Calculated properties

With MACE-MPA-0 (machine-learned potential), we obtain for TiSi$_3$C$_4$ (P$\bar{4}$m2, #115) (+2.4% uniaxial strain along [001], other dimensions held) a strain energy of 5.763 meV per atom and a uniaxial tensile stress (negative in compression) of 6.714 GPa.

Calculations on a sheet of VSn2PtS8 (+1.6% biaxial strain in its plane) with PBE yield an electronic DOS in a window of about ±0.2 eV centered on the Fermi energy of 0.255 states/eV per atom, a spin polarization around the Fermi energy of 99.65 % and a maximum local spin moment of 0.907 Bohr magnetons.

Calculations on TiSiO4 (F-43m) (at 6 GPa) with r2SCAN (remark: doubtful) yield a reciprocal of the direction-averaged inverse hole effective mass of 1.630 m₀.

With rVV10, we obtain for SnGeS$_4$ (P$\bar{3}$m1, #164) (remark: without LO-TO splitting) an ω$_{max}$(Γ) of 353 cm⁻¹.

With PBE, we obtain for δ-SnAu (-3% biaxial strain in the (11-20) plane) an electronic DOS in a window of about ±0.2 eV centered on the Fermi energy of 0.341 states/eV per atom.

Calculations on Au$_2$Hf (I4/mmm, #139) with r2SCAN yield a volume per atom of 18.3 A^3/atom.

With PBE, we obtain for Zr$_2$ScKO$_6$ (P4/mmm, #123) a volume per atom of 13.8 A^3/atom.

With PBE, we obtain for Ti$_2$O$_3$ (R$\bar{3}$m, #166) (at 1.5 GPa) a volume strain ε$_V$ of -7.239 %.

Calculations on L12 SnPt$_3$ (Pm$\bar{3}$m, #221) with PBEsol yield a volume per atom of 16.1 A^3/atom. In experiments on it, the volume is 16.00 Å³/atom (diffraction).

Calculations on a free-standing 2D crystal of SnSSe with PET-OMat-S (machine-learned potential) yield a lowest Γ-point phonon frequency excluding acoustic modes (imaginary reported as negative) of 129.9 cm⁻¹.

Calculations on SnVTe$_4$ (P3m1, #156) (spins alternating (10-10) planes) with PBE+D3(BJ) yield a volume per atom of 27.6 A^3/atom.

Calculations on Ga$_2$TeSe (P3m1, #156) (+0.8% biaxial strain in the (0001) plane) with MACE-MPA-0+D3(BJ) (machine-learned potential) yield a lowest Γ-point phonon frequency excluding acoustic modes (imaginary reported as negative) of 23.77 cm⁻¹.

With SCAN, we obtain for MgCdPb2O4 (P4mm) a computed E$_{gap}$ of 1.46 eV.

Calculations on GaNaSeTe (P4/mmm, #123) with optB86b-vdW yield an electronic DOS in a window of about ±0.2 eV centered on the Fermi energy of 0.716 states/eV per atom and a ⟨v$_F$⟩ of 2.858 10⁵ m/s.

Calculations on 3R-AgInO$_2$ with MS2 yield an electron effective mass m* of 0.31 m₀.

With PET-OMat-S+D3(BJ) (machine-learned potential), we obtain for YLiNCl (R3m, #160) a formation energy from the elements of -1.79 eV atom⁻¹.